Calculations on a freestanding sheet of α-stannous selenide (4 layers) with PBEsol yield an electron affinity of 3.76 eV. Experiment gives SnSe (orthorhombic (GeS-type, Pnma)) an electron affinity of 4.03 eV ((100) face, photoemission plus optical absorption). With PBEsol, we obtain for PbSnSeTe(11$\bar{2}$0) [R3m] (4.4 Å film) an electron affinity of 3.61 eV.